{"formula": "In₄SSeTe₄", "sg": "#8", "case": "with the lattice vectors of Sb₄SSeTe₄", "xc": "rVV10", "computed Eg [eV]": 0.00}
{"formula": "NaBaCdBi", "sg": "#129", "xc": "PET-OMat-S (machine-learned potential)", "formation energy from the elements [eV atom⁻¹]": -0.38}
{"formula": "SnPb₄S₃Se₂", "sg": "#139", "xc": "DFT-PBEsol", "elastic constant C44 [GPa]": 18.11, "Voigt-Reuss-Hill Poisson ratio ν_VRH": 0.266, "polycrystalline longitudinal sound velocity [km/s]": 3.601, "vt (polycrystal) [km/s]": 2.034, "θD from the mean sound velocity [K]": 226.2}
{"formula": "CeZnPO", "sg": "#166", "xc": "DFT-PBEsol", "formation energy from the elements [eV atom⁻¹]": -1.83}
{"formula": "RhSBr", "sg": "P3m1", "xc": "BEEF-vdW", "computed Eg [eV]": 0.95}
{"formula": "Pd₇Pb", "sg": "#225", "xc": "r²SCAN+SOC", "near-Fermi-level density of states (DOS, window half-width ≈ 0.2 eV) [states/eV per atom]": 1.144}
{"formula": "Ag2Zn3In3", "sg": "R32", "case": "on the lattice of Ag2Zn3Al3", "xc": "hybrid DFT (HSE06)", "computed Eg [eV]": 0.00}
{"formula": "ScV₂In₄", "sg": "#139", "case": "at 8 GPa", "xc": "DFT (r2SCAN)", "V/N [Å³ per atom]": 18.3}
{"formula": "Mg₂LaSi₂", "sg": "#123", "xc": "vdW-DF2", "V/N [Å³ per atom]": 22.9}
{"formula": "MnAl₂", "sg": "#123", "xc": "SCAN", "remark": "doubtful: it includes the strain energy of another functional's geometry", "formation energy from the elements [eV atom⁻¹]": -0.21}
{"formula": "Rb₂K₂Ag₂AsP", "sg": "#1", "case": "ordered P1 structure with 67% unlike-atom pairs", "xc": "AM05", "remark": "doubtful: it includes the strain energy of another functional's geometry", "total energy with respect to the Pm-ordered phase [meV atom⁻¹]": 0.175}
{"formula": "SnNBr", "sg": "R-3m", "xc": "DFT (LDA)", "remark": "doubtful: the cell is unstable against strain in DFT", "modulus of rigidity (Hill average) [GPa]": 11.15, "VRH-averaged elastic modulus E [GPa]": 31.41, "elastic constant C11 [GPa]": 121.0, "elastic constant C12 [GPa]": 79.01, "elastic constant C13 [GPa]": 25.64, "elastic constant C33 [GPa]": 66.35}
{"formula": "Mg3GeS2Se2", "sg": "Cmmm", "xc": "hybrid DFT (HSE06)", "computed minimum direct energy gap [eV]": 2.514, "median ħω of optical transitions [eV]": 5.296}
{"formula": "V₇Cr₆", "sg": "#166", "case": "+3% (0001) biaxial strain", "xc": "DFT (r2SCAN)", "length of lattice vector a [Å]": 4.833, "lattice constant c [Å]": 25.05, "density [g/cm^3]": 6.573, "mean nearest-neighbor separation [Å]": 2.424, "shortest V nearest-neighbour distance [Å]": 2.256, "maximum first-shell bond length around vanadium [Å]": 3.024}
{"formula": "Ir2InB", "sg": "Cmcm", "case": "+1% uniaxial strain along [010]", "xc": "DFT (r2SCAN)", "V/N [Å³ per atom]": 13.9}
{"formula": "Nb", "sg": "#229", "xc": "MS1", "V/N [Å³ per atom]": 17.8, "expt.": "volume 18.07 Å³/atom (diffraction)"}
{"formula": "Sc₅AgSeS₇", "sg": "#160", "xc": "hybrid DFT (HSE06)", "computed Eg [eV]": 2.47}
{"formula": "K₂CuAuF₆", "sg": "#139", "xc": "DFT (r2SCAN)", "remark": "doubtful: the result may have an error that comes from the set-up or the analysis", "589 nm reflectivity [%]": 23.00}
{"formula": "W₅Mo₄", "sg": "#139", "case": "uniaxial ε_[110] = +4.5%, ε⊥ = 0", "xc": "EAM (force field)", "strain energy Es [meV atom⁻¹]": 44.65, "tension-positive uniaxial stress [GPa]": 19.28}
{"formula": "Sn₂PtTe₆", "sg": "#164", "case": "-3.6% (101̄0) biaxial strain", "xc": "r²SCAN+rVV10", "remark": "doubtful", "strain energy Es [meV atom⁻¹]": 15.24}
{"formula": "Na₂MnF₆", "sg": "#12", "case": "with the lattice vectors of Ag₂MnF₆", "xc": "DFT-PBEsol", "magnetization M [μ_B/atom]": 0.33}
{"formula": "CSe₂", "sg": "#60", "xc": "LAK", "computed minimum direct energy gap [eV]": 2.320}
{"formula": "Mg₂PbHg₄Se₇", "sg": "#160", "xc": "DFT (r2SCAN)", "V/N [Å³ per atom]": 29.9}
{"formula": "CoNiW₂P₄", "sg": "#164", "xc": "AM05", "near-Fermi-level density of states (DOS, window half-width ≈ 0.2 eV) [states/eV per atom]": 0.330}
{"formula": "Fe4Ni5", "sg": "I4/mmm", "xc": "MEAM (force field)", "V/N [Å³ per atom]": 11.4}
{"formula": "Hf₃RuC₂N₂", "sg": "#166", "xc": "DFT (r2SCAN)", "formation energy from the elements [eV atom⁻¹]": -1.16}
{"formula": "Te₂O₃F₂", "sg": "#2", "case": "uniaxial strain ε = +2.4% along [100]", "xc": "HSE06+D3(BJ)", "strong optical absorption onset E_onset at 10 μm⁻¹ [eV]": 4.966, "589 nm reflectivity [%]": 11.58, "real refractive index (589 nm)": 2.031, "extinction coefficient at 589 nm": 0.000, "real refractive index (193 nm)": 2.182, "extinction coefficient at 193 nm": 1.133}
{"formula": "LuVPO", "sg": "#51", "xc": "HSEsol", "V/N [Å³ per atom]": 16.7}
{"formula": "Pd4PtNi5", "sg": "C2/m", "case": "on the lattice of Fe4PtNi5", "xc": "DFT-PBEsol", "magnetization M [μ_B/atom]": 0.47}
{"formula": "Mg₂CrN₃", "sg": "#15", "xc": "DFT-PBEsol", "V/N [Å³ per atom]": 10.9}
{"formula": "CrPd₂PtNi₄", "sg": "#123", "xc": "DFT (LDA)", "remark": "not the ground state; doubtful", "magnetocrystalline anisotropy energy (positive for an easy axis) [meV atom⁻¹]": 0.087, "magnetocrystalline anisotropy constant K (K > 0 for an easy axis) [MJ/m³]": 1.181}
{"formula": "La₃Zn₄Si₂", "sg": "#189", "case": "with the lattice vectors of Sc₃Zn₄Si₂", "xc": "DFT (r2SCAN)", "elastic constant C33 [GPa]": 294.0, "elastic constant C44 [GPa]": 117.7, "Voigt-Reuss-Hill Poisson ratio ν_VRH": 0.351, "polycrystalline longitudinal sound velocity [km/s]": 5.570, "vt (polycrystal) [km/s]": 2.670, "θD from the mean sound velocity [K]": 351.7}